Simulation summary

Crystal & Symmetry & System & Method & Remark & Result & lab value \\
\hline
GaN & - & - & LDA & - & elastic constant C33 402.6 GPa; elastic constant C44 94.65 GPa; Poisson's ratio (Hill average) 0.264; Vickers hardness (empirical estimate) 16.83 GPa; longitudinal speed of sound in a polycrystal 7.488 km/s; transverse speed of sound in a polycrystal 4.242 km/s & C33 398 GPa (wurtzite), C44 105 GPa (wurtzite, single crystal, bulk), Poisson's ratio 0.255 (isotropic average of measured elastic constants), nanoindentation hardness 15.5 GPa (wurtzite, 300 K), longitudinal speed of sound 7.799 km/s (single crystal, average of measured single-crystal elastic constants), transverse speed of sound 4.44 km/s (from the single-crystal elastic constants) \\
trigonal Cu$_{5}$AuI$_{6}$ & P3m1, no. 156 & - & PBEsol & - & formation energy -0.2 eV/atom & - \\
cubic ordered Si$_{0.5}$Sn$_{0.5}$ & Pm$\bar{3}$m, no. 221 & - & PBEsol & - & formation energy 0.4 eV/atom & - \\
trigonal ReMo$_{2}$NbS$_{8}$ & P3m1, no. 156 & - & LDA & doubtful: it includes the strain energy of another functional's geometry & formation energy -1.1 eV/atom & - \\
monoclinic ordered W$_{0.5}$Mo$_{0.5}$Se$_{2}$ & P2$_{1}$/m, no. 11 & - & PBE+D3(BJ) & - & lattice constant a 5.910 Å; lattice constant b 3.276 Å; lattice constant c 12.57 Å; density 8.159 g/cm³; mean distance to the nearest neighbour 2.540 Å; β of the conventional cell 94.85 ° & - \\
orthorhombic FePdRbF$_{5}$ & Imma, no. 74 & - & r2SCAN & - & net magnetic moment 0.0 μB/atom & - \\
tetragonal InPS$_{4}$ & I$\bar{4}$, no. 82 & +1.5% uniaxial strain along [001] & PBEsol & - & volume 24 Å³/atom & unstrained InPS4 (I-4): volume 23.87 Å³/atom (diffraction) \\
Mn6SnBi & P-6m2 & -1% biaxial strain in the (11-20) plane & PET-OMat-S (machine-learned potential) & - & energy relative to the unstrained cell 3.221 meV/atom; mean in-plane stress, positive in tension -3.703 GPa & - \\